Computed values

r²SCAN run on SmCu₅Sn [Pnma] (remark: 4f levels left out) finished: computed E_gap = 0.0 eV
HSE run on Li4(PO4)F [P21] finished: computed E_gap = 8.2 eV
r²SCAN run on La₂MnAs₂Se [Pmmn] finished: net magnetic moment μ = 0.0 Bohr magnetons per atom
r2SCAN+U run on SrMnF₅ [Immm] finished: calculated density = 3.48 g/cm^3, energy above the lowest-energy combination of other phases = 24 meV atom⁻¹
GGA-PBE run on Na₂CuP [Cmcm] finished: calculated density = 2.92 g/cm^3, energy above the lowest-energy combination of other phases = -42 meV atom⁻¹, energy of cohesion = 2.68 eV atom⁻¹
GGA-PBE run on ilmenite-type CaPbO₃ [R-3] finished: computed E_gap = 1.4 eV
r²SCAN run on beta-TiCl3 [P63/mcm], bands: r2scan finished: W (frontier d-orbital bandwidth) = 3.66 eV, magnitude of the largest tight-binding hopping matrix element of the frontier d bands = 0.656 eV, frontier d-level spread = 1.71 eV
r2SCAN+rVV10 run on LaPtSb [P6₃mc] finished: bulk modulus B_0 = 97 GPa
GGA-PBE run on KPO₂F₂ [P2₁/m] finished: computed E_gap = 5.2 eV
r²SCAN run on Rh₃PdSi₄ [R3] finished: heat of formation = -0.7 eV atom⁻¹
r²SCAN run on Tl₃MnFeS₄ [C2] finished: net magnetic moment μ = 0.0 Bohr magnetons per atom
r²SCAN run on U₄BeSi₃ [Pm] finished: net magnetic moment μ = 0.0 Bohr magnetons per atom
DD-r2SCANH with spin-orbit coupling run on Tl₃AlF₆ [I4/mmm] finished: computed E_gap = 5.1 eV
r²SCAN run on Li₃Gd₂NiSn₂ [Pn-3m] finished: net magnetic moment μ = 0.0 Bohr magnetons per atom
r²SCAN run on TiV(BO3)2 [R-3] finished: net magnetic moment μ = 0.3 Bohr magnetons per atom
r²SCAN run on Li₃Sc₃Ni₂Sn₃ [P3m1] finished: net magnetic moment μ = 0.0 Bohr magnetons per atom
r²SCAN run on Fe₂CrVO₆ [R3] finished: largest atom-resolved magnetic moment = 3.70 Bohr magnetons, magnetization = 0.00 T, magnetic energy difference ΔE = E_other − E_FM (lowest-energy other order) = -194.2 meV per magnetic atom
r²SCAN run on Al₂CO [Pna2₁] finished: G = 92 GPa, Young's modulus E = 233 GPa
r²SCAN run on Li₄SrN₂ [R-3m] finished: net magnetic moment μ = 0.0 Bohr magnetons per atom
r²SCAN run on MnPdGe [P-62m] finished: largest atom-resolved magnetic moment = 3.90 Bohr magnetons, absolute DOS spin polarization at E_F = 2 %
r2SCAN+rVV10 run on TbH₂Br [R-3m] (remark: 4f moments left out) finished: net magnetic moment μ = 0.0 Bohr magnetons per atom
r2SCAN+U run on Fe₄CrO₈ [R3m] finished: net magnetic moment μ = 0.6 Bohr magnetons per atom
r²SCAN run on EuBe3Al2O7 [Cm] (remark: the magnetic order is undecided) finished: net magnetic moment μ = 0.5 Bohr magnetons per atom
HSE run on GaI [Cmcm] finished: computed E_gap = 2.1 eV
r2SCAN+rVV10 with independent particles and HSE06's gap, where absorption reaches 1 per μm run on Rb3Cu2Ti2Cl13 [Pmm2], gap: HSE06, wavelength: 589, thickness: 500 finished: absorption onset (α = 1 μm⁻¹) = 1.36 eV
r2SCAN+rVV10 run on Tl₃Hg₂Sc₂F₁₁ [C2/m], spin polarization neglected finished: heat of formation = -2.8 eV atom⁻¹
r²SCAN run on TlPb₂Bi [I-4m2] finished: computed E_gap = 0.0 eV
r²SCAN run on RaGe3 [R-3m] finished: net magnetic moment μ = 0.0 Bohr magnetons per atom
r²SCAN run on Fe₂Ni₃Pd₃ [R-3m] finished: heat of formation = -0.1 eV atom⁻¹
r²SCAN run on NaCuZnTe₂ [I-4m2] finished: computed E_gap = 1.0 eV
r²SCAN run on VCoB₃ [Cmcm] finished: average volume per atom = 8 Å^3/atom [observed: volume = 7.95 Å³/atom (diffraction)]
GGA-PBE run on PtSnI₆ [R3] finished: heat of formation = -0.3 eV atom⁻¹